Computed values

At the r2SCAN meta-GGA level, Rh5Sr6O15 (R32) shows a maximum magnetic moment on an individual atom of 0.49 μ_B, a spontaneous magnetization of 0.00 T and an energy of the lowest non-ferromagnetic order relative to the ferromagnetic state of -9 meV per magnetic atom.
According to r2SCAN meta-GGA, MnTaGe (P-62m) (remark: the magnetic order is undecided) has a maximum magnetic moment on an individual atom of 3.02 μ_B, a spontaneous magnetization of 0.21 T, a spin polarization ratio at the Fermi energy (absolute value) of 22 % and an energy of the lowest non-ferromagnetic order relative to the ferromagnetic state of -71 meV per magnetic atom.
At the r2SCAN meta-GGA level, Heusler FeCo2Si shows a maximum magnetic moment on an individual atom of 3.10 μ_B, a spontaneous magnetization of 1.588 T and a spin polarization ratio at the Fermi energy (absolute value) of 70 %. Measurements on it find an ordered moment of 2.6 μB (L2_1 full Heusler, for Fe, 300 K, XMCD at L2) and a saturation magnetisation of 1.508 T (L21).
At the r2SCAN+U level, V4TlO8 (Cm) shows a maximum magnetic moment on an individual atom of 1.40 μ_B, a spontaneous magnetization of 0.39 T and an energy of the lowest non-ferromagnetic order relative to the ferromagnetic state of 4 meV per magnetic atom.
According to r2SCAN meta-GGA, Ru2O5 (C2/c) has a maximum magnetic moment on an individual atom of 0.96 μ_B, a spontaneous magnetization of 0.00 T, a spin polarization ratio at the Fermi energy (absolute value) of 0.00 % and an energy of the lowest non-ferromagnetic order relative to the ferromagnetic state of -105.3 meV per magnetic atom.
At the r2SCAN+U+rVV10 level, Ni4P3O12 (I-42d) (remark: the magnetic order is undecided) shows a maximum magnetic moment on an individual atom of 1.70 μ_B, a spontaneous magnetization of 0.43 T, a spin polarization ratio at the Fermi energy (absolute value) of 100 % and an energy of the lowest non-ferromagnetic order relative to the ferromagnetic state of 1 meV per magnetic atom.
At the r2SCAN meta-GGA level, M-NbGdO4 shows a maximum magnetic moment on an individual atom of 6.88 μ_B, a spontaneous magnetization of 0.00 T and an energy of the lowest non-ferromagnetic order relative to the ferromagnetic state of -1 meV per magnetic atom.
According to r2SCAN meta-GGA, Ir2Ni3 (R-3m) has a maximum magnetic moment on an individual atom of 0.95 μ_B, a spontaneous magnetization of 0.67 T, a spin polarization ratio at the Fermi energy (absolute value) of 36 % and an energy of the lowest non-ferromagnetic order relative to the ferromagnetic state of 16 meV per magnetic atom.
At the r2SCAN meta-GGA level, CoY2Se (Cmcm) shows a maximum magnetic moment on an individual atom of 1.57 μ_B, a spontaneous magnetization of 0.00 T, a spin polarization ratio at the Fermi energy (absolute value) of 0.00 % and an energy of the lowest non-ferromagnetic order relative to the ferromagnetic state of -54 meV per magnetic atom.
At the r2SCAN meta-GGA level, Th2MnN3 (Immm) shows a maximum magnetic moment on an individual atom of 2.39 μ_B, a spontaneous magnetization of 0.00 T, a spin polarization ratio at the Fermi energy (absolute value) of 0.00 % and an energy of the lowest non-ferromagnetic order relative to the ferromagnetic state of -75 meV per magnetic atom.
According to r2SCAN meta-GGA, NbYGe (P4/nmm) has a maximum magnetic moment on an individual atom of 0.23 μ_B, a spontaneous magnetization of 0.13 T, a spin polarization ratio at the Fermi energy (absolute value) of 43 % and an energy of the lowest non-ferromagnetic order relative to the ferromagnetic state of 7 meV per magnetic atom.
At the r2SCAN meta-GGA level, Al2Co3Sc (P-3m1) shows a maximum magnetic moment on an individual atom of 0.76 μ_B, a spontaneous magnetization of 0.00 T, a spin polarization ratio at the Fermi energy (absolute value) of 0.00 % and an energy of the lowest non-ferromagnetic order relative to the ferromagnetic state of -11 meV per magnetic atom.
According to r2SCAN+U, Co3Cu3Te2O12 (R-3) has a maximum magnetic moment on an individual atom of 2.59 μ_B, a spontaneous magnetization of 0.00 T and an energy of the lowest non-ferromagnetic order relative to the ferromagnetic state of -8 meV per magnetic atom.
At the HSE06 hybrid DFT level, Mo2CaO4 (I-4m2) shows a maximum magnetic moment on an individual atom of 1.45 μ_B and a spontaneous magnetization of 0.00 T.
According to r2SCAN+U, AgMnAs2O7 (P21/c) (remark: the magnetic order is undecided) has a maximum magnetic moment on an individual atom of 3.37 μ_B, a spontaneous magnetization of 0.00 T and an energy of the lowest non-ferromagnetic order relative to the ferromagnetic state of 0.0 meV per magnetic atom.
At the r2SCAN meta-GGA level, FeLi3O3 (Pnma) shows a maximum magnetic moment on an individual atom of 3.52 μ_B, a spontaneous magnetization of 0.00 T and an energy of the lowest non-ferromagnetic order relative to the ferromagnetic state of -211 meV per magnetic atom.